Calculated properties

formula  space group  case  theory  remark  electron effective mass [m₀]  expt.
Al2 Lu1 O6 Sc1  Pmma  -  PBE  -  1.58  -
Al1 In1 O3  R32  -  PBEsol  -  0.26  -
K5AuO2I2  Pbam  -  PBEsol  -  0.78  -
Al1 Ga1 N2  P3m1  +2.4% biaxial strain in the (0001) plane  revPBE+D3(BJ)  -  0.23  -
Ge1 Hf1 O4  P4̄m2  -  PBE  -  0.26  -
Cd1 Mg2 O4 Sn1  Pm  at 2 GPa  rev-vdW-DF2  -  0.65  -
tausonite (SrTiO₃)  -  -  PBE  -  0.58  electron mass = 1.5 mₑ (a cyclotron mass, at a low temperature, by quantum oscillations, on electron-doped single crystals)
Cd6 Se5 Te1  R3  +2% uniaxial strain along [0001]  r²SCAN+D3(BJ)  -  0.10  -
Ge1 S7 Se1 Sn3  P3m1  -  PBE+D3(BJ)  -  0.40  -
Al2 Ga1 N3  P3m1  +1% biaxial strain in the (0001) plane, other dimensions held  PBE  -  0.26  -
Ge1 Mg2 O6 Sn1  R3  -  RPBE  -  0.30  -
B3 N1 P2  Imm2  +3% biaxial strain in the (100) plane, other dimensions held  GLLB-SC  -  0.37  -
As1 Ga2 In1 P2  P3m1  -  RPBE  -  0.07  -
Mo1 S4 W1  R3m  +1.2% biaxial strain in the (0001) plane  PBE+D3(BJ)  -  0.65  -
CdSc2SnO6  P-3m1  -  r²SCAN+D3(BJ)  -  0.57  -
Mo1 Se8 W3  P6̄m2  -3% biaxial strain in the (0001) plane  GFN1-xTB (tight binding)  -  0.61  -
F1 H2 La1  P4/mmm  -  PBE  -  0.85  -
Hf1 O6 Sn2 Zr1  R3m  -  r2SCAN  -  0.43  -
Ti3N2O3  Cmc21  +2.4% biaxial strain in the (001) plane  AM05  -  1.65  -
Cd2 S1 Se1  P4̄m2  -  LDA  -  0.06  -
Mg2 Se5 Zn3  R3m  -  AM05  -  0.12  -
Ag1 Cl2 Rb1  P3̄m1  -  PBE  -  0.38  -
3C-SiC  F4̄3m  -  LDA (VWN)  -  0.29  electron mass = 0.32 m_e (3C, conductivity)
K2SeBr6  Fm-3m  -1% uniaxial strain along [110]  LDA  doubtful  0.25  -